Computed values

formula & space group & case & measured & theory & remark & result \\
\hline
tetragonal Mn$_{3}$CuN (manganese copper nitride) & P-4m2 & - & - & r²SCAN & - & energy of formation -0.33 eV per atom \\
tetragonal CdCaK$_{2}$P$_{2}$ & P-4m2 & - & - & PET-OMat-S (machine-learned potential) & - & elastic constant C44 11.74 GPa; Poisson's ratio (Hill average) 0.251; longitudinal speed of sound in a polycrystal 4.140 km/s; transverse speed of sound in a polycrystal 2.388 km/s; elastic Debye temperature 258.8 K \\
orthorhombic Ca$_{4}$SeS$_{2}$Te & Pmmm & - & - & DD-r2SCANH & - & theoretical smallest direct gap 3.388 eV \\
cubic NiRhP & F-43m & using the CuNiP cell parameters & - & rSCAN & - & net moment 0.00 μB per atom \\
tetragonal GaInAg$_{2}$Te$_{4}$ & I-4 & - & - & r²SCAN & - & lowest optical phonon at the zone centre (negative if imaginary) 29.51 cm⁻¹ \\
orthorhombic ordered Hf$_{0.5}$Zr$_{0.5}$B$_{2}$ & Immm & - & - & HSE06 & - & volume 10.0 Å³ per atom \\
α-PbO2-type GeO2 & Pbcn & +3% shear strain between [010] and [100] & unstrained GeO2 (rutile, P42/mnm): band gap 4.6 eV & TPSSh & - & theoretical smallest direct gap 3.307 eV \\
orthorhombic ordered Ga$_{0.2}$In$_{0.8}$N & Imm2 & - & Ga0.2In0.8N (alloy, P63mc): band gap 0.98 eV (film, 10 K, photoluminescence) & PBEsol & - & theoretical band gap 0.00 eV \\
rhombohedral indium monoselenide & - & (0001) in-plane biaxial strain of -3% & - & PET-OMat-S+D3(BJ) (machine-learned potential) & - & volume 28.2 Å³ per atom \\
RbBrF2 & P63/mmc & +2% biaxial strain in the (0001) plane & - & PBEsol & - & volume 27.3 Å³ per atom \\
rhombohedral Al$_{3}$GaBAs$_{5}$ & R3m & - & - & r²SCAN & - & volume 21.1 Å³ per atom \\
trigonal VTiI$_{6}$ & P-31m & using the ZrVI$_{6}$ cell parameters & - & rVV10 & - & largest spin moment on one atom 2.326 μB \\
orthorhombic Mo$_{4}$WTa & Cmmm & (010) in-plane biaxial strain of -1% & - & PET-OMat-S (machine-learned potential) & - & volume 16.0 Å³ per atom \\
rhombohedral Co$_{3}$PtSr$_{2}$ & R-3m & - & - & r²SCAN & - & density of states within about 0.2 eV of the Fermi level 0.701 states/eV per atom; spin polarisation near the Fermi level -58.50 %; largest spin moment on one atom 1.782 μB \\
tetragonal WNbVC$_{3}$ & I4mm & +0.5% [100] uniaxial strain & - & vdW-DF-C09 & - & density of states within about 0.2 eV of the Fermi level 0.472 states/eV per atom \\
orthorhombic Ti$_{5}$Te & Cmmm & at 8 GPa & - & SG4 & - & volume 16.1 Å³ per atom \\
monoclinic Zn$_{2}$Si$_{2}$PAs$_{3}$ & C2 & (001) in-plane biaxial strain of +2% & - & r²SCAN & - & lowest optical phonon at the zone centre (negative if imaginary) 88.49 cm⁻¹; mean electronic relative permittivity 10.80; long-wavelength refractive index (mean over directions) 3.286 \\
tetragonal Zn$_{2}$Rh$_{4}$TiGe & P4/mmm & - & - & r²SCAN & - & energy of formation -0.71 eV per atom \\
trigonal ordered MgS$_{0.5}$Te$_{0.5}$ & P3m1 & - & - & DSH & - & theoretical smallest direct gap 2.903 eV \\
AlPS4 & I-4 & - & - & rev-vdW-DF2 & without LO-TO splitting & top optical phonon 523 cm⁻¹ \\
Ga4As3Sb & I-42m & - & - & PBEsol & - & energy of formation -0.25 eV per atom \\
rhombohedral ZrS$_{2}$ (zirconium disulfide) & R-3m & - & - & optB88-vdW & - & lowest optical phonon at the zone centre (negative if imaginary) 145.8 cm⁻¹ \\
cubic Mo$_{3}$As & Pm-3n & - & - & HSE06 & doubtful & density of states within about 0.2 eV of the Fermi level 0.438 states/eV per atom \\
orthorhombic ordered RbBr$_{0.75}$I$_{0.25}$ & Cmmm & - & - & r²SCAN & - & lattice constant a 9.974 Å; lattice constant b 14.10 Å; lattice constant c 4.983 Å; density 3.358 g/cm³; mean distance to the nearest neighbour 3.485 Å; mean distance from Rb to its 6 nearest neighbours 3.526 Å \\
monoclinic BeCd$_{2}$MgS$_{4}$ & Pm & - & - & PBEsol & without LO-TO splitting & top optical phonon 528 cm⁻¹ \\
monoclinic ordered Hf$_{0.5}$Zr$_{0.5}$S$_{2}$ & P2/m & (001) in-plane biaxial strain of -1.6% & - & rev-vdW-DF2 & - & volume 21.7 Å³ per atom \\
CsLiAgCl2I & P21 & - & - & r²SCAN & - & energy of formation -1.53 eV per atom \\
cubic WO$_{2}$ (tungsten dioxide) & Fm-3m & (001) in-plane biaxial strain of -0.5% & - & PBEsol & - & resistivity times mean free path, ρλ (in the basal plane) 5.680 10⁻¹⁶ Ω m²; resistivity times mean free path, ρλ (along c) 5.911 10⁻¹⁶ Ω m²; energy relative to the unstrained cell -0.003 meV/atom; mean in-plane stress, positive in tension 0.003 GPa \\
D022 Pd$_{3}$Nb & - & (110)-plane biaxial strain: -1.5%, cell clamped out of plane & - & HSE06 & without LO-TO splitting & top optical phonon 234 cm⁻¹ \\
monoclinic CaC$_{2}$N$_{2}$Se$_{2}$ & C2/c & - & - & PBEsol & without LO-TO splitting & top optical phonon 2021 cm⁻¹ \\
TiW2Sb & P42/mmc & - & - & r2SCAN+D3(BJ) & - & theoretical band gap 0.00 eV \\
tetragonal GaZnMgAgS$_{4}$ & I-4 & - & - & LDA & - & mean electron mass 0.18 electron masses \\